{"compound": "cubic GeAs2 (germanium diarsenide)", "space_group": "Pa-3", "system": "on the lattice of SiAs2", "method": "HSE06", "computed band gap [eV]": 0.00, "observed": "unstrained GeAs2 (Pbam): band gap = 1.06 eV"}
{"compound": "orthorhombic Ga5PAs2Sb2", "space_group": "Imm2", "method": "PBEsol", "elastic Debye temperature [K]": 305.6}